First-principles data

| crystal | symmetry | lab value | functional | volume [Å³ per atom] |
|---|---|---|---|---|
| BiSiTe3 | P-31m | - | r2SCAN+rVV10 | 33.8 |
| Br5Hg2I4Tl5 | I4/mcm | volume = 34.62 Å³/atom (293 K, diffraction) | r2SCAN+rVV10 | 34.4 |
| BGeTa4 | P4/nbm | - | r2SCAN | 15.2 |
| GaHf | Fm-3m | GaHf (Pbcm): volume = 18.35 Å³/atom (diffraction) | r2SCAN | 20.0 |